crystal & space group & functional & heat of formation [eV atom⁻¹] & experiment \\
\hline
LiNNi & P$\bar{6}$m2 & r2SCAN & -0.08 & - \\
MoO$_{6}$W & P4mm & r2SCAN+D4 & -2.17 & - \\
In$_{4}$MgNa$_{3}$ & P4/mmm & r2SCAN & -0.17 & - \\
CsNaSn2O3 & R32 & r2SCAN+rVV10 & -1.59 & - \\
Al$_{2}$K$_{3}$O$_{12}$V$_{3}$ & Ia$\bar{3}$d & r2SCAN & -2.67 & - \\
H$_{3}$LiPd & Pm$\bar{3}$m & PBEsol & -0.35 & - \\
MgWN2 & P63/mmc & r2SCAN & -1.07 & - \\
ScCoAl5 & P4/mmm & r2SCAN & -0.48 & - \\
zircon-type hafnium silicate & - & r2SCAN & -3.45 & formation enthalpy = -2050.6 kJ/mol, or -3.5422 eV/atom (hafnon (zircon structure), 298 K, drop solution calorimetry) \\
Cl$_{3}$CuK$_{4}$ & Pm$\bar{3}$m & r2SCAN+rVV10 & -1.51 & - \\
Bi$_{2}$O$_{2}$Se (bismuth oxyselenide) & P$\bar{3}$ & r2SCAN & -1.01 & Bi2O2Se (I4/mmm): formation enthalpy = -437.7 kJ/mol (298 K, temperature dependence of measured decomposition pressure) \\
HfPtSi & Pnma & r2SCAN & -1.17 & - \\